compound & symmetry & system & method & remark & result & measured \\
\hline
CuHgO2 & P2_1/c & start: HSE06 & spin-polarised G0W0@HSE06 & - & HSE06+G0W0 offset of the lowest empty d level above the conduction band minimum 0.47 eV & - \\
BaSrLaMnSiHF4 & R3m & - & r2SCAN & - & bulk modulus 63 GPa & - \\
ZrNb2Fe4Co & R3m & compare: mixture & PBEsol against the same mixture relaxed again & - & energy above the competing phase assemblage at the GGA-PBEsol level -41 meV per atom & - \\
Pb2SbBr & R-3m & - & r2SCAN+rVV10 & without spin-orbit coupling & calculated band gap 0.00 eV & - \\
Co12Rh3Pt & Im-3m & - & r2SCAN & - & shear elastic modulus 100 GPa; Young modulus 260 GPa & - \\
MgAl6As4Te4(1 0 0) & F-43m & - & r2SCAN & may be polar & surface formation energy 0.70 J/m2 & - \\
La2HfO4 & Pbam & - & r2SCAN & - & magnetization M 0.00 μ_B/atom & - \\
SrZn2MoN4 & Pc & - & r2SCAN & - & theoretical density 5.45 g/cc; formation energy ΔEcp relative to the most competing phases 43 meV per atom; atomization energy per atom 4.26 eV/atom & - \\
CaMgTe2 & R-3m & - & r2SCAN+rVV10 & - & formation energy from the elements -1.44 eV/atom & - \\
Zr3TaMn3 & P6mm & - & r2SCAN & - & volume 18.2 Å³/atom & - \\
ordered GeTe0.25Se0.75 & R3m & - & r2SCAN+rVV10 & - & volume 24.4 Å³/atom & - \\
Ca4AuSb3 & Pnma & - & r2SCAN & - & magnetization M 0.00 μ_B/atom & - \\
Cd3Be2O5 & I4/mmm & - & r2SCAN & - & magnetization M 0.00 μ_B/atom & - \\
FeF3 & Cmcm & - & r2SCAN+U & - & bulk modulus 59 GPa & FeF3 (R-3c): bulk modulus = 12 GPa (powder, high-pressure energy-dispersive X-ray diffraction) \\
ScOBr & Pmmn & - & r2SCAN+D4 & - & bulk modulus 36 GPa & - \\
BaV2Sb2 & Pmm2 & - & r2SCAN & - & theoretical density 5.89 g/cc; formation energy ΔEcp relative to the most competing phases 71 meV per atom; atomization energy per atom 3.89 eV/atom; total DOS at the Fermi energy 0.52 per eV per atom & - \\
Ca3N2 & I4/m & - & r2SCAN & - & formation energy from the elements -0.78 eV/atom & Ca3N2 (Ia-3): formation enthalpy = -436 kJ/mol (298 K) \\
SrCrTiO6 & P-1 & - & r2SCAN & - & formation energy from the elements -2.76 eV/atom & - \\
Ba3HfO5 & C2 & - & r2SCAN & - & formation energy from the elements -3.27 eV/atom & - \\
HgTeS3 & R3c & - & r2SCAN & - & volume 28.3 Å³/atom & - \\
AlSbSiO6 & Pnc2 & - & r2SCAN+rVV10 & - & calculated minimum direct band gap 3.72 eV & - \\
AgCo2InTe6 & P21 & - & r2SCAN+rVV10 & the magnetic order is undecided & maximum atomic magnetic moment μ_max 1.23 μ_B; saturation magnetization 0.09 T; Fermi-level spin polarization magnitude 90 %; energy advantage of parallel spin alignment over the best alternative arrangement 0.0 meV per magnetic atom & - \\
V3As2Se3 & Cm & - & r2SCAN+rVV10 & - & formation energy from the elements -0.70 eV/atom & - \\
Zr2S5 & R-3m & - & r2SCAN+rVV10 & - & maximum atomic magnetic moment μ_max 0.14 μ_B; saturation magnetization 0.00 T; Fermi-level spin polarization magnitude 0.00 %; energy advantage of parallel spin alignment over the best alternative arrangement -4 meV per magnetic atom & - \\
Rb2BiCu3F11 & Cm & - & r2SCAN+U & - & calculated minimum direct band gap 2.73 eV & - \\
MgZr2CN2 & P-3m1 & - & HSE06 & - & calculated band gap 0.00 eV & - \\
LiAgAl2Te4 & Pc & - & r2SCAN+rVV10 & - & magnetization M 0.00 μ_B/atom & - \\
NbCrCo2 & F-43m & - & r2SCAN & - & volume 13.1 Å³/atom & - \\
Mn3Co(2 2 1) & Cmcm & - & r2SCAN & - & vacuum work function 4.58 eV & - \\
MnV2O5 & C2/c & - & r2SCAN+U & - & max. AM spin splitting 0.52 eV; average altermagnetic spin splitting 0.071 eV; energy of the lowest non-altermagnetic order relative to the lowest altermagnetic order 1.9 meV per magnetic atom & - \\
V3O4 & I4_1md & transition: Néel & HSE06 fit to orders, Monte Carlo & - & Néel temperature TN from a fit to HSE06 energies of magnetic orderings 411 K & - \\
Sc2HPO & P3m1 & - & r2SCAN+D4 & - & magnetization M 0.00 μ_B/atom & - \\